Simulation summary

r²SCAN+rVV10 run on orthorhombic Al2MgAs2Se (space group Imm2) finished: volume = 23.8 A^3/atom
DFT (r2SCAN) run on cubic PtHfSi (space group F-43m) finished: volume = 18.6 A^3/atom; vs observed: PtHfSi (Pnma): volume = 15.91 Å³/atom (diffraction)
r²SCAN+U run on rhombohedral CrFeO3 (space group R-3) finished: volume = 9.9 A^3/atom
DFT (r2SCAN) run on tetragonal V3Zn2Ag2YO12 (space group I41/acd) finished: volume = 12.0 A^3/atom
r²SCAN+U run on LiCuFeSnS4 (space group I-4) finished: volume = 20.7 A^3/atom
r²SCANh run on orthorhombic ReMg4LiC4 (space group Pmmn) finished: volume = 13.3 A^3/atom
r²SCAN+rVV10 run on orthorhombic InTeO3Br (space group Pnma) finished: volume = 17.9 A^3/atom
r²SCAN+rVV10 run on monoclinic B3ON2F (space group Cm) finished: volume = 9.8 A^3/atom
DFT (r2SCAN) run on tetragonal AlGaCu2Se4 (space group I-4) finished: volume = 21.7 A^3/atom
hybrid DFT (HSE06) run on tetragonal Al2S3 (space group I41/amd) finished: volume = 18.5 A^3/atom
hybrid DFT (HSE06) run on trigonal WAlLaO6 (space group P312) finished: volume = 12.8 A^3/atom
HSE06+D3 run on Ga3SeS2 (space group C2/m) finished: volume = 21.8 A^3/atom
DFT (PBEsol) run on orthorhombic RhSm2Ca5 (space group Cmcm) finished: volume = 36.0 A^3/atom
r²SCANh run on monoclinic GeIrS2 (space group P21/c) finished: volume = 18.0 A^3/atom
DFT (r2SCAN) run on rhombohedral Al4CaON4 (space group R3m) finished: volume = 11.1 A^3/atom
r²SCAN+rVV10 run on cubic InAgAc2 (space group Fm-3m) finished: volume = 32.6 A^3/atom
HSE06+D3 run on Zn2SbI (space group I-42d) finished: volume = 29.7 A^3/atom
r²SCAN+rVV10 run on tetragonal TaGeSb (space group P4/nmm) finished: volume = 18.9 A^3/atom
DFT (r2SCAN) run on hexagonal Ni3LiB2 (space group P6222) finished: volume = 9.5 A^3/atom
DFT (r2SCAN) run on CuAl2-type CrSb2, spin-restricted finished: volume = 19.2 A^3/atom; vs observed: CrSb2 (Pnnm): volume = 22.59 Å³/atom (diffraction)
r²SCAN+U run on rhombohedral MnNiF6 (space group R-3) finished: volume = 11.5 A^3/atom
DFT (r2SCAN) run on wurtzite GaP (space group P63mc) finished: volume = 20.3 A^3/atom; vs observed: GaP (F-43m): volume = 20.24 Å³/atom (diffraction)
DFT (r2SCAN) run on trigonal Ni5CoH3 (space group P31m) finished: volume = 7.7 A^3/atom
r²SCAN+rVV10 run on rhombohedral CdTe2 (space group R-3m) finished: volume = 34.0 A^3/atom
DFT (r2SCAN) run on HfTi3N5 (space group Cmcm) finished: volume = 10.2 A^3/atom
DFT (r2SCAN) run on trigonal Be4HgTeSe3 (space group P3m1) finished: volume = 19.9 A^3/atom
DFT (r2SCAN) run on YBeB (space group P-6m2) finished: volume = 14.2 A^3/atom
DFT (r2SCAN) run on cubic Y6Al2CH (space group Fm-3m) finished: volume = 22.4 A^3/atom
DFT (r2SCAN) run on trigonal BiGeAsO6 (space group P312) finished: volume = 11.8 A^3/atom
rev-vdW-DF2 run on orthorhombic SrO2 (space group Pna21) finished: volume = 14.8 A^3/atom; vs observed: SrO2 (I4/mmm): volume = 13.76 Å³/atom (diffraction)
DFT (r2SCAN) run on Sr2Zr7O16 (space group P-31m) finished: volume = 12.8 A^3/atom
r²SCAN+rVV10 run on tetragonal CdZnC2N4 (space group I-42d) finished: volume = 14.5 A^3/atom